First-principles data

| crystal | space group | case | functional | remark | ionization potential (IP) [eV] | measured |
|---|---|---|---|---|---|---|
| half-Heusler ZrCoBi | - | (110) surface plane, 4.4 Å thick film | SCAN | - | 4.03 | - |
| 4H-ZnS | P63mc | (10-10) surface, 10.0 Å film | PBE | - | 5.84 | ZnS (phase not stated): ionisation energy 7.5 eV (photothreshold) |
| In$_2$SeS | - | 2D form | HSEsol | doubtful | 6.53 | - |
| WMoSeTe3 | P21/m | sheet, 2 layers | HSE06@PBE | - | 5.01 | - |
| orthorhombic tantalum pentoxide | Cmmm | (010) surface plane, 6.5 Å thick film | PBE | - | 5.58 | - |
| Mo2S2SeTe | Pm | sheet, 1 layer | HSE06@PBE | doubtful | 5.02 | - |
| rock-salt LiCl | Fm-3m | (110) surface, 19.7 Å film | HSE06@PBE | - | 7.70 | - |
| trigonal ZrPCl | P3m1 | 2D form, 3L | PBE+D3(BJ) | doubtful | 4.46 | - |
| trigonal InGaSeTe | P3m1 | 2D form, 1L | r2SCAN | doubtful | 5.66 | - |
| 4H-tin disulfide | - | 2D form, 1L | LDA | - | 6.93 | SnS2 (P-3m1): ionisation energy 6.54 eV |
| γ-copper(I) bromide | F$\bar{4}$3m | (110) surface plane, 8.1 Å thick film | revPBE | - | 4.47 | - |
| tetragonal Ga$_2$AlPAs$_2$ | I$\bar{4}$m2 | (100) surface plane, 4.0 Å thick film | PW91 | - | 5.46 | - |
| monoclinic zirconium disulfide | P2$_1$/c | (010) surface plane, 12.7 Å thick film | PBE0@PBE | - | 4.95 | ZrS2 (P-3m1): ionisation energy 6.9 eV (single crystal, (001) face, photoemission threshold) |
| Sb$_2$SeTe$_2$ | - | neutral Te vacancy in a sheet, 35-atom supercell | PBEsol | doubtful | 4.63 | - |
| monoclinic GaAlB$_2$N$_4$ | Cm | (010) surface plane, 5.7 Å thick film | HSE06@PBE | doubtful: differences from other cells or methods may come from unequal k-meshes, smearings or other settings | 6.26 | - |
| AgInTe2 | I-42d | (110) surface, 6.8 Å film | HSE06@PBE | - | 5.73 | - |